Computed values

| formula | symmetry | functional | cell volume per atom [Å3/atom] | experimental value |
|---|---|---|---|---|
| trigonal Tl<sub>2</sub>SnF<sub>6</sub> | No. 164 | PBEsol | 17 | - |
| monoclinic Fr<sub>2</sub>MgH<sub>4</sub> | No. 12 | r2SCAN+rVV10 | 24 | - |
| tetragonal CaPd<sub>2</sub>Cd<sub>2</sub> | No. 139 | r²SCAN | 22 | - |
| orthorhombic Ti<sub>3</sub>Sn | No. 63 | r²SCAN | 18 | - |
| orthorhombic Y<sub>2</sub>(SO<sub>4</sub>)<sub>3</sub> | No. 21 | r²SCAN | 15 | Y2(SO4)3 (Pbcn): volume 15.91 Å³/atom (diffraction) |
| Li5Nb5W3O24 | R3 | r²SCAN | 11 | - |
| hexagonal NaBa<sub>3</sub>Ir<sub>4</sub> | No. 194 | r2SCAN+rVV10 | 28 | - |
| SrZnBi2 | I4/mmm, No. 139 | r²SCAN | 30 | - |
| rhombohedral PbTiO<sub>3</sub> | No. 160 | HSE06 | 12 | PbTiO3 (P4mm): volume 12.62 Å³/atom (298 K, diffraction) |
| KMg4BiAs2 | P4/mmm | r²SCAN | 28 | - |
| FeB-type ThSi | - | r²SCAN | 24 | volume 24.08 Å³/atom (diffraction) |
| ThAsF | P4/nmm | r²SCAN | 20 | - |